First-principles data

compound, symmetry, system, experiment, theory, result
Cd2SSe, "R3m, #160", -, -, HSE06, calculated lowest direct band-gap energy E_dir 0.632 eV
4H-GeC, P63mc, -3% uniaxial strain along [0001], -, evGW@r2SCAN, calculated lowest direct band-gap energy E_dir 4.092 eV
C7H8S, P21, at 6 GPa, -, rMS-RPBEl, calculated lowest direct band-gap energy E_dir 3.704 eV
Cs4HClBr2, P2/m, -, -, GGA-PBEsol, calculated lowest direct band-gap energy E_dir 3.344 eV
C2H5Cl, "P21/c, #14", at 1 GPa, -, HSE06+D3(BJ), calculated lowest direct band-gap energy E_dir 7.322 eV
ScGa2AlN4, "Pm, #6", +2.25% shear strain between [100] and [010], -, r2SCAN0, calculated lowest direct band-gap energy E_dir 4.983 eV
tetragonal strontium titanate, -, at 3 GPa, "SrTiO3 (perovskite, I4/mcm) at ambient pressure: band gap = 3.26 eV (single crystal, 3 K, optical absorption)", HSE06, calculated lowest direct band-gap energy E_dir 3.404 eV
Pb3Sn2HgS6, C2/m, -, -, r²SCAN, calculated lowest direct band-gap energy E_dir 0.483 eV
Mg2Ge2PSb3, C2, -, -, AK13, calculated lowest direct band-gap energy E_dir 1.275 eV
Ga7N2P5, I-4m2, "+2.25% uniaxial strain along [001], other dimensions held", -, GGA-PBEsol, calculated lowest direct band-gap energy E_dir 0.227 eV
L21 TiFe2Ge, -, -, -, r²SCAN, calculated lowest direct band-gap energy E_dir 0.540 eV
Ba6SSe3Te2, C2/m, -0.8% biaxial strain in the (100) plane, -, HSE06, calculated lowest direct band-gap energy E_dir 2.538 eV; ΔE vs. the undeformed cell 1.528 meV atom⁻¹; mean biaxial stress (tension positive) -0.758 GPa
CI4 (carbon tetraiodide), "I-42m, #121", -, -, GW (G₀W₀@HSE06), calculated lowest direct band-gap energy E_dir 3.462 eV; median optical transition energy E_med 9.194 eV
AsF3 (arsenic trifluoride), "Ama2, #40", -, -, HSE06+D3, calculated lowest direct band-gap energy E_dir 7.127 eV; median optical transition energy E_med 11.68 eV
SnGaF5, "C2/c, #15", -, -, SOGGA, calculated lowest direct band-gap energy E_dir 3.707 eV
AgAsF4, "Pmn21, #31", -, -, HSE06@PBE, calculated lowest direct band-gap energy E_dir 4.252 eV
In2PdHg2Cl8, "C2/m, #12", -, -, rVV10, calculated lowest direct band-gap energy E_dir 1.284 eV
Sr4Sn3O10, "I4/mmm, #139", -, -, r2SCAN50, calculated lowest direct band-gap energy E_dir 7.535 eV
orthorhombic CaZrO3, Pnma, +0.8% biaxial strain in the (010) plane, -, r²SCAN, calculated lowest direct band-gap energy E_dir 4.497 eV
LaNa2BiS4, P-1, -3% uniaxial strain along [001], -, r²SCAN, calculated lowest direct band-gap energy E_dir 2.971 eV
Cs2SCl2Br4, I4/mmm, -, -, DD-r2SCANH, calculated lowest direct band-gap energy E_dir 3.881 eV
pre-perovskite lead titanate, "I4/m, #87", at 20 GPa, -, HSE06, calculated lowest direct band-gap energy E_dir 2.526 eV
YF3 (yttrium fluoride), "Pmmn, #59", -, -, r²SCAN, calculated lowest direct band-gap energy E_dir 7.665 eV
Pb4CaTe5, R-3m, -, -, HSE06, calculated lowest direct band-gap energy E_dir 1.413 eV
AlIn2Se3, P1, -, -, GW (G₀W₀@r2SCAN), calculated lowest direct band-gap energy E_dir 2.133 eV
IrC6N6H3, "P-31m, #162", -, -, GGA-PBEsol, calculated lowest direct band-gap energy E_dir 5.314 eV
C10H18Br2N4S2Sn, P-1, at 0.5 GPa, -, optB88-vdW, calculated lowest direct band-gap energy E_dir 3.456 eV
C5H5N3O, "P-1, #2", -, -, r2SCAN+rVV10, calculated lowest direct band-gap energy E_dir 2.625 eV
BaCuPTe4, "I-4, #82", -, -, TASK, calculated lowest direct band-gap energy E_dir 1.164 eV
Ga4AlInN6, "R3, #146", -, -, LDA, calculated lowest direct band-gap energy E_dir 1.832 eV
C7H8N4S, "P21, #4", at 1 GPa, -, RS-DDH, calculated lowest direct band-gap energy E_dir 5.022 eV
YLuN2, "P-3m1, #164", -, -, HSE06, calculated lowest direct band-gap energy E_dir 1.592 eV; median optical transition energy E_med 5.377 eV